Q: What does PBEsol give for stannite Cu2CdSnSe4 in I-42m?
A: The melting point is 745.6 K.
Measurements on it find a melting point of 780 °C, or 1053 K (tetragonal, incongruent).

Q: What does LDA give for gallium aluminum arsenide (Ga3AlAs4) in P3m1 (at 3 gigapascals)?
A: The mean electron mass is 0.09 electron masses.

Task: estimate the PBE+D3(BJ) result for tantalum tungsten sulfide (Ta2WS6) in Cm.
Answer: density of states within about 0.2 eV of the Fermi level 0.531 states/eV per atom

Task: estimate the LAK result for rock-salt AlAs in Fm-3m ((001) in-plane biaxial strain of -1.5%).
Answer: density of states within about 0.2 eV of the Fermi level 0.335 states/eV per atom, mean Fermi velocity 7.355 10⁵ m/s, energy relative to the unstrained cell 5.490 meV/atom and mean in-plane stress, positive in tension -3.046 GPa

Task: estimate the PBE result for InN in F-43m (+1% biaxial strain in the (111) plane).
Answer: lattice constant a 5.062 Å, density 6.598 g/cm³, mean distance to the nearest neighbour 2.185 Å, shortest distance from In to its first shell of neighbours 2.185 Å, longest distance from In to its first shell of neighbours 2.194 Å and strain normal to the (111) plane -0.625 %
In experiments on unstrained InN (cubic, F-43m), the density is 6.97 g/cm³ (X-ray). In experiments on unstrained InN (zincblende, F-43m), a = 4.97 Å.

Q: What does r2SCAN give for cadmium mercury zinc telluride (Cd2HgZnTe4) in P3m1 (ordered, space group P3m1, 40% unlike pairs)?
A: The lattice constant a is 4.550 Å, the lattice constant c is 15.02 Å, the density is 6.173 g/cm³ and the mean distance to the nearest neighbour is 2.770 Å.

Task: estimate the HSE06@PBE result for Hg2P3Cl in C2/c (+1.6% strain along the [100] axis, no transverse cell relaxation).
Answer: theoretical band gap 1.60 eV

Q: What does PBEsol give for the Ce-Ni compound CeNi5 in P6/mmm (pressure: 12 GPa, input structure: P6/mmm)?
A: The volume is 12.4 Å³ per atom.
In experiments on CeNi5 (P6/mmm) at ambient pressure, the volume is 13.62 Å³/atom (diffraction).

Task: estimate the MACE-MPA-0+D3(BJ) (machine-learned potential) result for CaPbZrHfO6 in I-4.
Answer: lowest optical phonon at the zone centre (negative if imaginary) -128.0 cm⁻¹

Task: estimate the MEAM (force field) result for Pt2Mo-type VNi2 in Immm (at 1.5 GPa) (remark: doubtful: it relaxed to a cell whose proportions differ from the given one's by over 8%).
Answer: volume 12.1 Å³ per atom
Measurements on VNi2 (Immm) at ambient pressure find a volume of 11.57 Å³/atom (diffraction).

Task: estimate the EAM (force field) result for the Ti-Mo-Co compound TiMo3Co8 in P-4m2.
Answer: volume 13.1 Å³ per atom

Task: estimate the PBEsol result for SiGe2N4 in P2_1/m ((001) in-plane biaxial strain of +0.5%).
Answer: volume 11.9 Å³ per atom

Task: estimate the LAK result for the W-Mo-Ni compound WMoNi2 in Pmm2 ((100) in-plane biaxial strain of -0.8%).
Answer: density of states within about 0.2 eV of the Fermi level 0.759 states/eV per atom, energy relative to the unstrained cell 1.815 meV/atom and mean in-plane stress, positive in tension -3.389 GPa

Task: estimate the PBEsol result for the Mn-Fe-Pt-Ni compound MnFePtNi5 in P4/mmm.
Answer: volume 11.4 Å³ per atom

Q: What does vdW-DF2 give for a nanosheet of cadmium iodide (CdI2)?
A: The electron affinity is 4.51 eV.

Task: estimate the r2SCAN result for scandium chromium hydride (ScCrH2) in Pmmm (+2% strain along the [001] axis, no transverse cell relaxation).
Answer: density of states within about 0.2 eV of the Fermi level 0.295 states/eV per atom, mean Fermi velocity 3.566 10⁵ m/s, spin polarisation near the Fermi level -4.49 % and largest spin moment on one atom 2.922 μB

Q: What does PBE give for dysprosium manganese phosphide (DyMn3P3) in Pnma?
A: The energy of formation is -0.69 eV per atom.

Task: estimate the PBE result for cobalt nickel telluride (CoNiTe2) in P-3m1 (-2% strain applied along the [0001] axis).
Answer: lowest optical phonon at the zone centre (negative if imaginary) 84.72 cm⁻¹

Q: What does PBE give for CaCuO2 in P4/mmm?
A: The bulk modulus is 118 GPa.
As measured, it has a bulk modulus of 96 GPa.

Q: What does MACE-MPA-0 (machine-learned potential) give for wurtzite BN?
A: The bulk modulus is 401 GPa.
As measured, it has a bulk modulus of 410 GPa (wurtzite).

Q: What does r2SCAN give for tungsten ruthenium nitride (WRuN) in P4/nmm (+1.2% strain applied along the [100] axis)?
A: The lattice constant c is 8.662 Å, the density is 14.32 g/cm³, the mean distance to the nearest neighbour is 2.307 Å, the shortest distance from N to its first shell of neighbours is 2.122 Å, the longest distance from N to its first shell of neighbours is 2.219 Å and the mean transverse strain is -0.360 %.

Q: What does WC give for cubic CsPbF3 ((001) in-plane biaxial strain of -2%) (remark: without LO-TO splitting)?
A: The top optical phonon is 266 cm⁻¹.

Q: What does PBE give for the Mn-Fe-Pd-Ni compound MnFe2PdNi8 in Pmmm?
A: The net moment is 1.20 μB per atom.

Q: What does PBEsol give for hafnium zirconium molybdenum boride (HfZr2MoB8) in Pmmm?
A: The lattice constant a is 3.125 Å, the lattice constant b is 5.398 Å, the lattice constant c is 6.821 Å, the density is 7.842 g/cm³ and the mean distance to the nearest neighbour is 2.021 Å.

Task: estimate the PET-OMat-S (machine-learned potential) result for C15 TiCo2 in Fd-3m.
Answer: energy of formation -0.31 eV per atom

Task: estimate the HSE06 result for copper scandium oxide (CuScO2) in R-3m (using the CuInO2 cell parameters).
Answer: theoretical smallest direct gap 3.814 eV
As measured, unstrained CuScO2 (3-layer polytype, R-3m) has an optical gap of 3.88 eV (powder, UV-vis absorption spectra).

Task: estimate the r2SCAN+D3(BJ) result for SnSeS in P1 ((001) in-plane biaxial strain of -0.5%).
Answer: theoretical smallest direct gap 1.269 eV

Q: What does GFN1-xTB (tight binding) give for gallium aluminum phosphide (Ga5AlP6) in P3m1 (+0.5% strain applied along the [1-100] axis)?
A: The volume is 22.4 Å³ per atom.

Q: What does r2SCAN give for chalcopyrite AgGaTe2?
A: The mean electron mass is 0.08 electron masses.

Task: estimate the PBEsol result for Ga3NO3 in P6_3/m ((0001) in-plane biaxial strain of -0.5%).
Answer: volume 13.0 Å³ per atom

Task: estimate the PBEsol result for strontium rhenium hydride (Sr3ReH7) in P6_3/mmc (+3% strain applied along the [0001] axis).
Answer: mean transverse strain -0.737 %

Task: estimate the HSE06@PBE result for half-Heusler LiZnAs in F-43m.
Answer: theoretical band gap 1.55 eV
Experimentally, it has a band gap of 1.51 eV.